First-principles data

At the r2SCAN level, D022 vanadium trialuminide shows a volume per atom of 14.4 Å^3/atom.

At the PBEsol level, MgPdAu6 in Fmmm shows a density of states within about 0.4 eV of the Fermi energy of 0.334 states/eV per atom.

According to HSE06, the (10-11) surface plane of La2Y3 in R-3m (thickness t = 9.3 Å) has a work function φ of 3.00 eV.

According to mBEEF, a neutral V(Si) center (6-fold site) in MgScPt4Si2 in Amm2 (24-atom supercell, referenced to the pure elements) (remark: doubtful: it includes the strain energy of another functional's geometry) has a defect formation energy of 2.50 eV.

According to PBEsol, the (010) surface plane of Ca2VO4 in Pbam (thickness t = 13.7 Å) has a largest local spin magnetic moment μ_spin of 0.814 μB.

According to r2SCAN, the (110) surface plane of CaPtP in Pmc21 (thickness t = 7.7 Å) has a theoretical band gap of 0.15 eV.

According to LDA, ordered InSbS1.5Te1.5 in R3m has a theoretical maximum gap around the Fermi energy of 0.215 eV and a theoretical HOMO-LUMO gap of 0.215 eV.

According to HISS, Mg3RuPd2InGe2 in Amm2 has a density of states within about 0.4 eV of the Fermi energy of 0.313 states/eV per atom and an energy relative to the composition-weighted average of Mg3RuPd2Ge3 and Mg3RuPd2In3 in their P-62m forms of -3.482 meV per atom.

At the SevenNet-0+D3(BJ) (machine-learned potential) level, a Ca(Zn) center in LiNbO3-type zinc metatitanate (substitution level 1/8) shows a ΔE_sub of -3.66 eV.

At the rVV10 level, a neutral V(Te) center (site 1 of 4) in ordered Hf0.75Ti0.25SeTe in P3m1 (36-atom simulation cell) shows a density of states within about 0.4 eV of the Fermi energy of 0.421 states/eV per atom.

At the PBE0 level, a neutral V(Ni) center in LaScNiS3 in P21/m (24-atom simulation cell) (remark: doubtful) shows a total spin magnetic moment of the cell of 0.500 μB and a largest local spin magnetic moment μ_spin of 0.251 μB.

At the HSE06 level, a neutral In(Pd) center (next to 3 Hf, 3 In, 4 Pd and 1 Zr) in ordered Hf0.5Zr0.5Pd2In in P-6m2 (32-atom simulation cell) shows a density of states within about 0.4 eV of the Fermi energy of 0.405 states/eV per atom.

At the HISS level, a neutral V(Ag) center in CaLa2Ag6 in P6/mmm (27-atom simulation cell) shows a density of states within about 0.4 eV of the Fermi energy of 0.561 states/eV per atom.

Measurements on undoped CaF2 (Fm-3m) find a band gap of 11.8 eV. At the r2SCAN level, a Pb(Ca) center in cubic calcium fluoride (substitution level 1/16) shows a theoretical maximum gap around the Fermi energy of 6.535 eV and a theoretical HOMO-LUMO gap of 6.535 eV.

At the r2SCAN level, a (110)-oriented slab of Hf2RhZn (thickness of about 9 Å, with substitution of the outermost Rh by Ir) shows a work function φ of 4.28 eV.

According to optPBE-vdW, a neutral Y(Ag) center in BaYAgSSe2 in Cmcm (36-atom supercell, referenced to the pure elements) (remark: doubtful: it includes the strain energy of another functional's geometry) has a defect formation energy of -0.21 eV.

At the HISS level, WMoRu5Ag in Amm2 shows a theoretical band gap of 0.00 eV.

At the v2-sregTM level, the (101) surface plane of Mg2Pt4Pd2B in I4/mmm (thickness t = 13.9 Å) (remark: doubtful) shows a density of states within about 0.2 eV of the Fermi energy of 0.491 states/eV per atom.

According to MACE-MPA-0 (machine-learned potential), the (10-11) surface plane of MnSn in P6/mmm (thickness t = 10.6 Å) has a surface energy γ of 1.20 J/m².

According to r2SCAN+SOC, Be substituting for Ir in MoIr3 in P63/mmc (1 in 18) has a density of states within about 0.4 eV of the Fermi energy of 0.611 states/eV per atom.

According to MACE-MPA-0 (machine-learned potential), BaInAgSSe2 in Cmcm has a volume per atom of 26.0 Å^3/atom.

According to r2SCAN+SOC, a Nb(Mo) center in Mo6GaSi in Pm-3 (substitution level 1/24) has a density of states within about 0.4 eV of the Fermi energy of 0.440 states/eV per atom.

According to PET-OMat-S (machine-learned potential), a S(Te) center (site 1 of 2) in Y8BTe4Se3 in R-3m (substitution level 1/8) has a ΔE_sub of -0.05 eV.

According to TASK, CoTe (cobalt(II) telluride) in P4/nmm has a density of states within about 0.2 eV of the Fermi energy of 0.913 states/eV per atom and an average band velocity magnitude at E_F of 3.159 10⁵ m/s.